formula & space group & system & method & remark & result & measured \\
\hline
MgZnRh2N2 & P4/mmm & - & HSE & - & bulk modulus K 164 GPa & - \\
AgCo$_{2}$Sc & P4/mmm, tetragonal & - & GGA-PBEsol & - & lowest zone-center optical phonon frequency (negative if imaginary) 100.6 cm^-1 & - \\
YNaSSe & R3m, rhombohedral & - & HISS & - & calculated E$_{g}$ (direct) 4.256 eV; harmonic mean of the directional hole effective masses 0.555 m_0; VRH shear modulus G 30.01 GPa; polycrystalline Young's modulus (Hill) 73.85 GPa; elastic tensor component C$_{11}$ 105.9 GPa; elastic tensor component C$_{12}$ 27.73 GPa & - \\
AlIrRuHf & F-43m, cubic & - & HSE & - & cell volume per atom 15.2 Å3/atom & - \\
MnSrCs$_{2}$I$_{5}$Br & I4mm, tetragonal & - & r²SCAN & - & harmonic mean of the directional hole effective masses 0.845 m_0; highest Γ-point phonon frequency of the simulation cell 160.2 cm^-1; maximum site-projected spin moment 4.582 μB & - \\
MgAl3O & Pm-3m & - & r2SCAN+rVV10 & - & electronic DOS in a window of about ±0.2 eV centered on the Fermi energy 0.792 states/eV per atom & - \\
Nb$_{4}$Si$_{3}$GeS$_{4}$ & I-42m, tetragonal & - & r2SCAN+D3(BJ) & without LO-TO splitting & ω$_{max}$(Γ) 473 cm^-1 & - \\
Pd$_{5}$FeCo$_{2}$ & I4/mmm, tetragonal & - & SevenNet-0 (machine-learned potential) & - & lowest zone-center optical phonon frequency (negative if imaginary) 78.02 cm^-1 & - \\
Al$_{2}$VHf & I4/mmm, tetragonal & - & r²SCAN & - & bulk resistivity at room temperature 18.7 micro-ohm cm & - \\
Zn$_{2}$CdMgS$_{4}$ & R3m, rhombohedral & - & GGA-PBEsol & - & ΔE$_{f}$ -0.91 eV atom⁻¹ & - \\
calcia & - & pressure: 8 GPa & MACE-MPA-0+D3(BJ) (machine-learned potential) & - & cell volume per atom 12.9 Å3/atom & CaO (Fm-3m) at ambient pressure: volume = 13.92 Å³/atom (298 K, diffraction) \\
Ga$_{2}$In$_{2}$PSb$_{3}$ & P3m1, trigonal & - & r²SCAN & - & cell volume per atom 29.8 Å3/atom & - \\
zirconium carbosulfide MAX phase & - & (10-10) plane strained biaxially by -1.5% & r²SCAN & - & bulk resistivity at room temperature 16.7 micro-ohm cm & unstrained Zr2CS (211 MAX phase, hexagonal, P63/mmc): resistivity = 176 μΩ cm (ceramic, 99.2% dense, 293.15 K, four-probe) \\
TlCs$_{3}$Cl$_{4}$ & I4/mmm, tetragonal & - & TASK & - & electron effective mass 0.87 m_0 & - \\
Ru$_{2}$VTiSi$_{4}$ & P4/mmm, tetragonal & - & r²SCAN & - & VRH shear modulus G 54.08 GPa; polycrystalline Young's modulus (Hill) 149.2 GPa; elastic tensor component C$_{11}$ 301.4 GPa; elastic tensor component C$_{12}$ 171.8 GPa; elastic tensor component C$_{13}$ 148.3 GPa; elastic tensor component C$_{33}$ 313.8 GPa & - \\
Al$_{4}$Ti$_{5}$Y & P4/mmm, tetragonal & - & GGA-PBEsol & - & elastic tensor component C$_{33}$ 146.8 GPa; elastic tensor component C$_{44}$ 73.79 GPa; ν$_{VRH}$ 0.280; isotropic aggregate V$_{P}$ 6.384 km/s; transverse elastic wave velocity in the polycrystal 3.526 km/s; Debye characteristic temperature from elastic data 454.6 K & - \\
ordered Ta$_{0.5}$Nb$_{0.5}$Pt & C2/m, monoclinic & (001) plane strained biaxially by +0.8% & r²SCAN & without LO-TO splitting & ω$_{max}$(Γ) 213 cm^-1 & - \\
stannic oxide & Pnma, orthorhombic & - & r²SCAN & - & ΔE$_{f}$ -1.70 eV atom⁻¹ & SnO2 (P42/mnm): formation enthalpy = -577.6 kJ/mol (298 K) \\
chalcopyrite zinc silicon nitride & - & - & DFT-LDA & - & electron effective mass 0.38 m_0 & - \\
Hf3ZrCN3 & Pmmm & - & r²SCAN & - & ΔE$_{f}$ -1.76 eV atom⁻¹ & - \\
Al$_{2}$NiRh & Cm, monoclinic & - & GGA-PBEsol & - & electronic DOS in a window of about ±0.2 eV centered on the Fermi energy 0.403 states/eV per atom; mean Fermi velocity ⟨v$_{F}$⟩ 4.695 10⁵ m/s; VRH shear modulus G 87.40 GPa; polycrystalline Young's modulus (Hill) 225.7 GPa; unscreened plasma energy averaged over polarisation directions 4.789 eV; direction-averaged resistivity scaling figure of merit (ρ$_{0λ}$) 12.29 10⁻¹⁶ Ω m² & - \\
In$_{2}$Ni$_{3}$Sb & P6/mmm, hexagonal & - & r2SCAN+SOC & - & calculated E$_{gap}$ 0.00 eV & - \\
Nb$_{6}$As$_{5}$P & P-62m, hexagonal & - & r²SCAN & - & cell volume per atom 17.3 Å3/atom & - \\
Al$_{2}$GaScN$_{4}$ & P3m1, trigonal & pressure: 3 GPa & r²SCAN & - & volumetric change -1.556 % & - \\